Simulation summary

tetragonal STO by SevenNet-l3i5 (machine-learned potential) -> volume 12.2 Å³ per atom [measured: volume = 11.84 Å³/atom (diffraction)]
TiTa₃Al₂C₂ (P3m1), substitutional B on the C site (B_C) (next to 6 Ta), 1 of 8 replaced by r2SCAN meta-GGA -> substitution energy 0.30 eV
TaVO5 (P21/m), (010) surface, 9.3 Å film by DFT (PBEsol) -> surface energy 0.71 J/m²
MnTe (manganese(II) telluride) (P3̄m1) by DFT (PBE) -> density of states within about 0.4 eV of the Fermi level 0.432 states/eV per atom, spin polarisation near the Fermi level 0.72 %, largest spin moment on one atom 3.760 μB [measured: MnTe (P63/mmc): ordered moment = 4.62 μB (for Mn, at 2 K, by neutron diffraction, on a single crystal)]
ilmenite-type lithium tantalate by PET-OMAD-S (machine-learned potential) -> volume 11.1 Å³ per atom [measured: LiTaO3 (R3c): volume = 10.56 Å³/atom (diffraction)]
B2 CoGa (1 1 0) surface, d_slab = 12.2 Å by DFT (PBE) -> surface energy 1.38 J/m²
TaNbN₂ (1 0 0) surface (Imm2), d_slab = 8.7 Å by DFT (PBEsol) -> mean distance to the nearest neighbour 2.105 Å, distance between the film's outermost nuclei 7.073 Å, shortest distance between two atoms 1.966 Å
diamond cubic silicon (0 0 1) surface, film thickness: 20.5 Å, termination: H by DFT (PBE) -> surface energy relative to the bulk and H2 molecules 0.474 J/m²
h-MgO (P63/mmc), neutral O vacancy, 32-atom cell by HSE06@PBE -> calculated widest gap near the Fermi level 2.536 eV, calculated gap between filled and empty levels 2.536 eV [measured: undoped MgO (magnesia, Fm-3m): band gap = 7.8 eV]
B₃N₂P (P3m1), neutral P vacancy (V_P), simulation box of 24 atoms by GFN1-xTB (tight binding) -> density of states within about 0.4 eV of the Fermi level 0.185 states/eV per atom
TaW₆ (C2/m) by SevenNet-0 (machine-learned potential) -> volume 16.4 Å³ per atom
HfTi₃Si₄ (Pmmm) by WC -> density of states within about 0.4 eV of the Fermi level 0.567 states/eV per atom